{"formula": "Ba2NbSbO6", "sg": "R3, rhombohedral", "xc": "r2SCAN", "shear modulus μ [GPa]": 29, "Young's modulus E [GPa]": 74}
{"formula": "Zn2BeO3", "sg": "Imm2, orthorhombic", "xc": "HSE06", "calculated Eg^dir [eV]": 3.59}
{"formula": "CaIrSi2P(101) surface", "sg": "I4mm, tetragonal", "xc": "PBEsol", "surface formation energy [J/m^2]": 1.31}
{"formula": "Ca2HfO4", "sg": "Pbam, orthorhombic", "xc": "r2SCAN", "ρ [g/cm3]": 5.84, "decomposition energy ΔEd (compound minus competing phases) [meV per atom]": 3, "cohesive energy Ec [eV per atom]": 6.65}
{"formula": "Cs4SCl2", "sg": "Cmmm, orthorhombic", "xc": "r2SCAN+rVV10", "volume [Å3/atom]": 48.1}
{"formula": "Ba4Ir3O10", "sg": "Cmce, orthorhombic", "xc": "r2SCAN", "remark": "the magnetic order is undecided", "maximum atomic magnetic moment μ_max [μB]": 0.21, "Js [T]": 0.05, "absolute value of the spin polarization at EF [%]": 97, "min(E_non-FM) − EFM [meV per magnetic atom]": 0.0}
{"formula": "Cu2HgTiSe4", "sg": "I-42m, tetragonal", "case": "temperature: 600, bands: hse06, carriers: holes, doping: 19", "xc": "AMSET without the carriers' screening of phonons (r2SCAN's bands fitted to HSE06's, with spin-orbit coupling)", "μp at 600 K from AMSET [cm2/V·s]": 9, "μh (AMSET, 600 K, second-best axis) [cm2/V·s]": 12, "fraction of hole scattering due to polar phonons in the pure crystal at 600 K [%]": 95, "inverse hole lifetime due to polar phonons in the impurity-free crystal at 600 K [per ps]": 152.7, "AMSET-calculated mobility at 600 K for a hole concentration of 10¹⁹ cm⁻³ [cm2/V·s]": 8, "hole conductivity σp from AMSET (10¹⁹ holes/cm³, 600 K) [S/cm]": 13}
{"formula": "LiSrSb", "sg": "Pnma, orthorhombic", "observed": "volume = 27.29 Å³/atom (diffraction)", "xc": "r2SCAN+rVV10", "volume [Å3/atom]": 27.1}
{"formula": "GaGe2Si4As", "sg": "C2/m, monoclinic", "xc": "r2SCAN", "calculated energy band gap [eV]": 0.00}
{"formula": "trirutile Ta2VO6", "xc": "r2SCAN", "ρ [g/cm3]": 8.15, "decomposition energy ΔEd (compound minus competing phases) [meV per atom]": -46, "cohesive energy Ec [eV per atom]": 7.15}
{"formula": "zinc polonide", "sg": "F-43m, cubic", "observed": "density = 7.2 g/cm³ (sphalerite)", "xc": "r2SCAN", "ρ [g/cm3]": 7.20, "decomposition energy ΔEd (compound minus competing phases) [meV per atom]": -304, "cohesive energy Ec [eV per atom]": 2.14}
{"formula": "SbAsSe3", "sg": "P21/c, monoclinic", "xc": "r2SCAN", "B0 [GPa]": 13}
{"formula": "zinc oxide", "sg": "P63mc, hexagonal", "observed": "ZnO (hexagonal, P63mc): thermal conductivity = 54 W/(m K) (300 K, mean over crystal axes)", "xc": "Boltzmann equation in the hybrid HSE06", "off-diagonal fraction κOD/κL at 300 K from phonon Boltzmann transport at the HSE06 level [%]": 0.84, "ratio of κL along the most conductive direction to that along the least conductive at 300 K (Boltzmann transport, HSE06)": 1.02, "phonon thermal conductivity κph in the direction where it is lowest, from the Boltzmann equation with HSE06 at 300 K [W/mK]": 42.00, "average phonon linewidth-to-frequency ratio at 300 K from the Boltzmann transport equation with HSE06 [%]": 0.86, "directionally averaged HSE06 κL at 300 K [W/mK]": 42.6}
{"formula": "Ac3GeSe2", "sg": "Immm, orthorhombic", "xc": "r2SCAN+rVV10", "volume [Å3/atom]": 32.6}
{"formula": "rhombohedral barium titanate", "observed": "BaTiO3 (tetragonal, P4mm): smallest direct gap = 3.13 eV (single crystal, 298 K, from k^2 extrapolation, optical absorption edge), band gap = 3.3 eV, density = 6000 kg/m³", "xc": "r2SCANh", "calculated Eg^dir [eV]": 4.13, "calculated band-gap energy (incl. SOC) [eV]": 3.75, "ρ [g/cm3]": 5.99, "decomposition energy ΔEd (compound minus competing phases) [meV per atom]": -40}
{"formula": "HfBeSi", "sg": "P63/mmc", "xc": "r2SCAN+rVV10", "B0 [GPa]": 155}